Computed values

We ran PBEsol on ZrTi2Mn [P4/mmm] and found that its formation energy is -0.13 eV per atom. When CrRh [P4/mmm] is calculated with PBEsol (remark: doubtful: a missing or small moment may come from starting with too little spin, or none), the formation energy is -0.05 eV per atom. We ran PBEsol on PdPt₃O₂Cl₄ [C2/m] and found that its cell volume per atom is 20.2 Å³ per atom. When CoCrO4 [Cmcm] is calculated with PBEsol, the cell volume per atom is 10.4 Å³ per atom. Experiment gives it a volume of 11.92 Å³/atom (diffraction). When MnCu₃Fe₂Ge₆ [C2/m] is calculated with r2SCAN, the net magnetization is 0.50 Bohr magnetons per atom. We ran PBEsol on Ba₃CaSe₄ [Cmmm] and found that its calculated bandgap is 1.75 eV. When a neutral vacancy on the Nb sublattice (V(Nb)) (site 2 of 4) in Nb₇Mo [P4/mmm] (32 atoms/cell) is calculated with mBEEF, the DOS near E_F (about ±0.4 eV) is 1.212 states/eV per atom. When a sheet of W₃MoS₈ [Pm] (number of layers: 2) is calculated with rev-vdW-DF2 (remark: doubtful), the electron effective mass m* is 0.52 m_e. When a neutral vacancy on the Ge sublattice (V(Ge)) (site 1 of 6) in Sn₄Ge₃ [P1] (tin-rich, 28 atoms/cell) is calculated with HSE06 (remark: doubtful: it includes the strain energy of another functional's geometry), the formation energy is 1.83 eV. We ran TASK on BaEr₂NiO₅ [Immm] and found that its net magnetization is 0.88 Bohr magnetons per atom. When neutral S on the Sn site (S(Sn)) in Nb₃SnS₆ [P6₃22] (40 atoms/cell) is calculated with r²SCAN+D3(BJ), the DOS near E_F (about ±0.4 eV) is 0.410 states/eV per atom. When Zr at the Ca position (Zr(Ca)) (12-fold site) in Ca₃Zn₂Ga₉ [C2/m] (on 1 of 6 sublattice sites) is calculated with PBEsol, the ΔE_sub is 0.54 eV. We ran PBEsol on W at the Y position (W(Y)) (site 2 of 2) in cubic Y₂O₃ [Ia-3] (on 1 of 16 sublattice sites) (remark: doubtful: differences from other cells or methods may come from unequal k-meshes, smearings or other settings) and found that its max. atomic spin moment m_s is 1.488 μB. When a neutral C interstitial in HfMn4Ga [F-43m] (24-atom cell, from the pure elements) is calculated with r²SCAN+rVV10 (remark: doubtful), the formation energy is -0.33 eV. We ran SevenNet-l3i5 (machine-learned potential) on Ba₂CuZn [P6₃/mmc] (remark: without LO-TO splitting) and found that its highest-frequency Γ mode without LO–TO splitting is 161 1/cm. When Ge at the C position (Ge(C)) (site 1 of 5) in SiC [P3m1] (on 1 of 35 sublattice sites) is calculated with MACE-MPA-0 (machine-learned potential), the ΔE_sub is 4.36 eV. When K2Al2SeSTe2 [C2] is calculated with r2SCAN (remark: doubtful: the cell and its end members may not have kept one structure), the formation energy referenced to the I212121 phases of KAlSTe and KAlSeTe is -1.147 meV atom⁻¹. When a Na substitutional on Sc in AlB2-type ScB₂ (substituted fraction x = 1/8) is calculated with optB88-vdW (remark: doubtful: it includes the strain energy of another functional's geometry), the ΔE_sub is 3.97 eV. We ran HSE06 on a (110) film of Rh5CoAl4 (about 8 Å thick, with Ga for the outermost Al) and found that its workfunction is 4.63 eV. We ran WC on a (10-10) slab of VCu₂ [P6/mmm] (slab thickness = 10.7 Å) (remark: doubtful: it includes the strain energy of another functional's geometry) and found that its surface energy is 2.63 J/m². When a (1 1 0) slab of CaNiIn₄ [Cmcm] (slab thickness = 4.2 Å) is calculated with LDA (remark: doubtful), the DOS near E_F (about ±0.2 eV) is 0.748 states/eV per atom. When UFeC₂ [P4/nmm] is calculated with LDA+SOC, the DOS near E_F (about ±0.4 eV) is 1.244 states/eV per atom. When the neutral Ga self-interstitial (Gaᵢ) in La₂Au₄Ga₃Sb [P-4m2] (30 atoms per supercell, pure elements as reference) is calculated with BLYP (remark: doubtful: it includes the strain energy of another functional's geometry), the formation energy is 2.20 eV. We ran HSE12s on a (11-20) slab of RaPbTeO₆ [P312] (slab thickness = 11.0 Å) and found that its calculated min. direct gap is 3.455 eV.